Calculated properties

V3C2N (Immm), biaxially strained by +1.5% in the (001) plane | PBEsol+DMFT | calculated bandgap energy 0.0 eV
SrTe (P63/mmc) | DFT-HSE06 | calculated bandgap energy 2.6 eV; vs experiment: SrTe (Fm-3m): smallest direct gap = 3.6 eV (optical spectroscopy)